Simulation summary

At the r²SCAN level, tetragonal CuIn₃P₂S₂ (P4̄m2) shows a G of 30 GPa and a Young's modulus E of 78 GPa.
According to r²SCAN, BaCo12Si6 (R-3m) (no spin) has a G of 76.7 GPa and a Young's modulus E of 196 GPa.
According to r²SCAN+rVV10, monoclinic mercurous nitrate (P2₁) has a G of 8 GPa and a Young's modulus E of 22 GPa.
At the r²SCAN level, tetragonal CuCd₂GaTe₄ (I4̄) shows a G of 20 GPa and a Young's modulus E of 51 GPa.
Measurements on Si (Fd-3m) find a shear modulus of 66.2 GPa and a Young's modulus of 163 GPa. According to r²SCAN, diamond cubic silicon (Fd3̄m) has a G of 69 GPa and a Young's modulus E of 166 GPa.
In the lab, InP (F-43m) shows a shear modulus of 34.3 GPa (isotropic average of measured elastic constants) and a Young's modulus of 89 GPa. According to r²SCAN+rVV10, zinc-blende indium(III) phosphide (F4̄3m) has a G of 34 GPa and a Young's modulus E of 87.7 GPa.
At the r²SCAN+rVV10 level, rhombohedral silver bismuth telluride (R3̄m) shows a G of 21 GPa and a Young's modulus E of 57 GPa.
According to r²SCAN, KBi2CuS4 (Cmc21) has a G of 20 GPa and a Young's modulus E of 49 GPa.
At the r²SCAN+rVV10 level, orthorhombic Tl₄SeI₂ (Pbam) shows a G of 5 GPa and a Young's modulus E of 14 GPa.
As measured, FeSi2 (Cmce) has a Young's modulus of 205 GPa. According to r²SCAN, β-iron disilicide has a G of 147 GPa and a Young's modulus E of 354 GPa.
In experiments on CdSe (P63mc), the shear modulus is 15.3 GPa and the Young's modulus is 50 GPa. According to r²SCAN+rVV10, wurtzite cadmium selenide has a G of 14 GPa and a Young's modulus E of 38.6 GPa.
According to r²SCAN+D4, orthorhombic ZrAsTe (Immm) has a G of 47 GPa and a Young's modulus E of 115 GPa.
According to r²SCAN, orthorhombic Pd₅In₂Al (Pbam) has a G of 44 GPa and a Young's modulus E of 121.4 GPa.
According to r²SCAN, trigonal BaBi₂O₆ (P3̄1m) has a G of 32 GPa and a Young's modulus E of 84 GPa.
At the r²SCAN level, monoclinic Ca₃Al₂N₄ (C2/c) shows a G of 76 GPa and a Young's modulus E of 188 GPa.
According to r²SCAN+rVV10, monoclinic RbTl₂GeS₃ (C2/m) has a G of 13 GPa and a Young's modulus E of 32 GPa.
According to r²SCAN, tetragonal Sc₂Ru (I4/mcm) has a G of 31 GPa and a Young's modulus E of 84 GPa.
According to r²SCAN+rVV10, Mg5O(OH)8 (P-3m1) has a G of 44 GPa and a Young's modulus E of 108 GPa.
At the r²SCAN+U level, orthorhombic NaGdTiO₄ (Pbcm) shows a G of 53 GPa and a Young's modulus E of 138 GPa.
At the r²SCAN level, Li2CaI4 (P4122) shows a G of 7 GPa and a Young's modulus E of 19 GPa.
According to r²SCAN, Ruddlesden-Popper Sr3Mo2O7 (I4/mmm) has a G of 75 GPa and a Young's modulus E of 195 GPa.
According to r²SCAN+rVV10, tetragonal zinc diarsenide (I4₁/amd) has a G of 27 GPa and a Young's modulus E of 71 GPa.
At the r²SCAN+U level, monoclinic NiVO₄ (C2/c) shows a G of 54 GPa and a Young's modulus E of 136 GPa.
According to r²SCAN, defect chalcopyrite zinc gallium selenide has a G of 27.7 GPa and a Young's modulus E of 68.7 GPa.
At the r²SCAN level, hexagonal La₃MnFeSe₇ (P6₃) shows a G of 23 GPa and a Young's modulus E of 60 GPa.
At the r²SCAN+rVV10 level, orthorhombic dipotassium tetrathiomolybdate (Pnma) shows a G of 11 GPa and a Young's modulus E of 27 GPa.
At the r²SCAN level, tetragonal CaSc₂F₈ (I4̄2m) shows a G of 30 GPa and a Young's modulus E of 80 GPa.
According to r²SCAN+U, cubic double perovskite barium magnesium tungstate has a G of 82 GPa and a Young's modulus E of 205 GPa.
As measured, Sc3AlN (Pm-3m) has a Young's modulus of 249 GPa (cubic). According to r²SCAN, cubic Sc₃AlN (Pm3̄m) has a G of 94 GPa and a Young's modulus E of 222 GPa.
According to r²SCAN+U, orthorhombic Ca(VO)₂(PO₄)₂ (Fdd2) has a G of 74 GPa and a Young's modulus E of 185 GPa.
At the r²SCAN level, orthorhombic YZrGa₃ (Cmcm) shows a G of 69 GPa and a Young's modulus E of 166 GPa.
At the r²SCAN+U level, MgV4O8 (Imm2) shows a G of 60 GPa and a Young's modulus E of 156 GPa.